Simulation summary

Q: What does GGA-PBE give for Zr substituting for Nb in NbAs (space group I41md) (10% Zr)?
A: The a-axis lattice constant is 3.488 angstrom, the cell parameter along the c axis is 11.82 angstrom, the ⟨d⟩ from the doped site to its 6 NNs is 2.687 angstrom and the relative change in volume per atom is 1.439 %.

Q: What does r²SCAN give for a cadmium substitutional in Al (space group Fm-3m, No. 225) (3.7% Cd)?
A: The a-axis lattice constant is 4.011 angstrom, the ⟨d⟩ from the doped site to its 12 NNs is 2.871 angstrom and the relative change in volume per atom is 1.650 %.

Q: What does r²SCAN give for Pb substituting for Ta in AlB2-type TaB2 (space group P6/mmm) (1 in 8)?
A: The a-axis lattice constant is 3.101 angstrom, the cell parameter along the c axis is 3.487 angstrom, the ⟨d⟩ from the doped site to its 12 NNs is 2.582 angstrom and the relative change in volume per atom is 5.864 %.

Task: estimate the LDA result for antifluorite K2Se (space group Fm-3m).
Answer: a-axis lattice constant 7.429 angstrom, mass density 2.546 g/cm^3, average nearest-neighbour interatomic distance 3.217 angstrom and closest atom–atom distance 3.217 angstrom
In experiments on it, a = 7.692 Å (antifluorite) and the density is 2.3 g/cm³.

Q: What does GGA-PBEsol give for InBi (space group Immm, No. 71)?
A: The a-axis lattice constant is 3.370 angstrom, the unit cell dimension b is 5.549 angstrom, the cell parameter along the c axis is 6.201 angstrom, the mass density is 9.271 g/cm^3, the average nearest-neighbour interatomic distance is 3.101 angstrom and the closest atom–atom distance is 3.101 angstrom.

Task: estimate the GGA-PBEsol result for an oxygen dopant on a nitrogen site (site 3 of 3) in Ti3Nb2N5 (space group C2/m, No. 12) (1 in 15).
Answer: a-axis lattice constant 10.10 angstrom, unit cell dimension b 3.022 angstrom, cell parameter along the c axis 7.395 angstrom, ⟨d⟩ from the doped site to its 6 NNs 2.256 angstrom and relative change in volume per atom 0.394 %

Task: estimate the GGA-PBE result for an arsenic dopant on an oxygen site (6-fold site) in hexagonal La2O3 (1 in 18).
Answer: a-axis lattice constant 4.016 angstrom, cell parameter along the c axis 6.532 angstrom, ⟨d⟩ from the doped site to its 6 NNs 3.091 angstrom and relative change in volume per atom 9.399 %

Q: What does GGA-PBEsol give for CuTaS3 (space group Pnma)?
A: The a-axis lattice constant is 9.390 angstrom, the unit cell dimension b is 3.474 angstrom, the cell parameter along the c axis is 11.70 angstrom, the mass density is 5.931 g/cm^3, the average nearest-neighbour interatomic distance is 2.271 angstrom and the closest atom–atom distance is 2.258 angstrom.
When it is measured, a = 9.49, b = 3.53, c = 11.82 Å (diffraction, on the paper's own axes).

Task: estimate the GGA-PBEsol result for ScInCS (space group P3m1).
Answer: a-axis lattice constant 3.823 angstrom and cell parameter along the c axis 6.413 angstrom

Task: estimate the GGA-PBE result for SrNbRu2Si2 (space group P4mm, No. 99).
Answer: a-axis lattice constant 4.092 angstrom and cell parameter along the c axis 7.197 angstrom

Q: What does GGA-PBEsol give for a germanium dopant on a boron site in wurtzite BN (1 in 18)?
A: The a-axis lattice constant is 2.576 angstrom, the cell parameter along the c axis is 4.278 angstrom, the ⟨d⟩ from the doped site to its 4 NNs is 1.795 angstrom and the relative change in volume per atom is 4.457 %.

Task: estimate the GGA-PBEsol result for PdNi5 (space group C2/m, No. 12).
Answer: a-axis lattice constant 8.284 angstrom, unit cell dimension b 2.541 angstrom and cell parameter along the c axis 7.015 angstrom

Q: What does GGA-PBEsol give for Ni2Al5 (space group C2/m, No. 12)?
A: The a-axis lattice constant is 9.045 angstrom, the unit cell dimension b is 3.864 angstrom, the cell parameter along the c axis is 5.613 angstrom, the mass density is 4.343 g/cm^3, the average nearest-neighbour interatomic distance is 2.473 angstrom and the angle between the a and c axes of the conventional cell is 100.4 °.

Q: What does r²SCAN give for a zirconium dopant on a titanium site in HfTiVN3 (space group P-3m1, No. 164) (25% Zr)?
A: The a-axis lattice constant is 3.086 angstrom, the cell parameter along the c axis is 14.78 angstrom, the ⟨d⟩ from the doped site to its 6 NNs is 2.262 angstrom and the relative change in volume per atom is 2.106 %.

Task: estimate the PBE+D3(BJ) result for Nb2W2S7Se (space group Pm, No. 6).
Answer: a-axis lattice constant 5.623 angstrom, unit cell dimension b 3.241 angstrom, cell parameter along the c axis 12.03 angstrom, mass density 6.489 g/cm^3, average nearest-neighbour interatomic distance 2.430 angstrom and angle between the a and c axes of the conventional cell 90.32 °

Task: estimate the GGA-PBEsol result for an aluminum dopant on a cobalt site (site 3 of 6) in Co3Zn2 (space group P3m1, No. 156) (16.7% Al).
Answer: a-axis lattice constant 2.592 angstrom, cell parameter along the c axis 20.43 angstrom, ⟨d⟩ from the doped site to its 12 NNs 2.591 angstrom and relative change in volume per atom 4.204 %